Simulation summary

V3Ta2Ge (R-3m, No. 166) by PBEsol+DMFT => calculated band gap 0.00 eV
Hf5ScRu4Ga2 (I4/mmm) by PET-OMat-S (machine-learned potential) => transverse speed of sound in a polycrystal 2.369 km/s, elastic Debye temperature 303.7 K
Pd3AuW2 (Pmm2, No. 25), +2.4% uniaxial strain along [001] by HSE03 => density of states within about 0.2 eV of the Fermi level 0.441 states/eV per atom, energy relative to the unstrained cell 7.844 meV/atom, uniaxial stress, positive in tension 6.638 GPa
Cs3AgTe (P63/m), -0.5% uniaxial strain along [0001] by HSE (remark: without LO-TO splitting) => highest zone-center phonon 136 cm⁻¹
Sc2AsSe (R-3m, No. 166) by GGA-PBEsol => lowest optical phonon at the zone centre (negative if imaginary) 161.6 cm⁻¹, resistivity from phonons at 300 K (in the basal plane) 17.32 μΩ cm, resistivity from phonons at 300 K (along c) 20.13 μΩ cm, electron-phonon coupling constant λ 0.287, electrons' mean free path at 300 K 8.114 nm
InSb3SSe5 (Cm) by r2SCAN-L (remark: doubtful: it includes the strain energy of another functional's geometry) => formation energy -0.35 eV per atom
HgTlInSnI4 (Cm) by GGA-PBEsol => longitudinal speed of sound in a polycrystal 2.063 km/s, transverse speed of sound in a polycrystal 1.075 km/s, elastic Debye temperature 108.4 K
SnSc2MgO6 (R3, No. 146), at 8 GPa by r²SCAN => volume 11.0 Å³ per atom
ZrMgBaSe4 (P4/nbm, No. 125), +2.4% biaxial strain in the (001) plane by DSH => calculated band gap 4.20 eV
CdHg2ZnTe2S2 (Cm) by MACE-MPA-0 (machine-learned potential) => transverse speed of sound in a polycrystal 1.527 km/s, elastic Debye temperature 164.5 K
magnesium hafnate (MgHfO3) (R32, No. 155) by DSH => calculated smallest direct gap 7.160 eV
Cu2Ni3Y (P6/mmm, No. 191), +0.75% biaxial strain in the (0001) plane by DFT-LDA => density of states within about 0.2 eV of the Fermi level 0.690 states/eV per atom
ordered Ge0.3Si0.7 (R3m, No. 160), +1.5% biaxial strain in the (0001) plane by HSE => calculated smallest direct gap 1.454 eV, energy relative to the unstrained cell 6.244 meV/atom, mean in-plane stress, positive in tension 3.118 GPa
AlHf2Zr3C2 (P3m1, No. 156) by GGA-PBEsol => phonon-limited resistivity at 300 K 40.6 μΩ cm
Ir2MoTi3 (Cmmm, No. 65), -1% biaxial strain in the (001) plane by MACE-MPA-0 (machine-learned potential) => lowest optical phonon at the zone centre (negative if imaginary) 87.73 cm⁻¹
Ag3SO4F (P-43m, No. 215) by HISS (remark: without LO-TO splitting) => highest zone-center phonon 1133 cm⁻¹
cadmoselite (cadmium(II) selenide), +0.75% uniaxial strain along [11-20] by TPSSh => calculated band gap 1.39 eV; vs experiment: unstrained CdSe (hexagonal, P63mc): band gap = 1.7 eV
tantalum monoarsenide (TaAs) (I41md, No. 109), +1.5% shear strain between [001] and [110] by MACE-MPA-0 (machine-learned potential) (remark: without LO-TO splitting) => highest zone-center phonon 258 cm⁻¹; vs experiment: unstrained TaAs (non-centrosymmetric body-centred tetragonal, I41md): highest zone-centre phonon = 260.9 cm⁻¹ (single crystal, 300 K, polarized Raman scattering)
ordered W0.5Mo0.5Te2 (R3m, No. 160) by GW (G₀W₀@HSE06) => calculated smallest direct gap 1.537 eV
CaMgAgEu (F-43m) by PET-OMat-S (machine-learned potential) (remark: not the ground state) => bulk modulus 28 GPa
AuSrGe3 (I4mm, No. 107) by GGA-PBEsol => volume 21.2 Å³ per atom
In2Sb2S3Se3 (R3m, No. 160), +1% biaxial strain in the (0001) plane by PET-OMat-S+D3(BJ) (machine-learned potential) => lowest optical phonon at the zone centre (negative if imaginary) 22.76 cm⁻¹
AlZnMg4 (I422, No. 97) by HSE => calculated band gap 0.00 eV
Li2CdSnBr6 (R3), +1.5% biaxial strain in the (10-10) plane, other dimensions held by HSE (remark: without LO-TO splitting) => highest zone-center phonon 208 cm⁻¹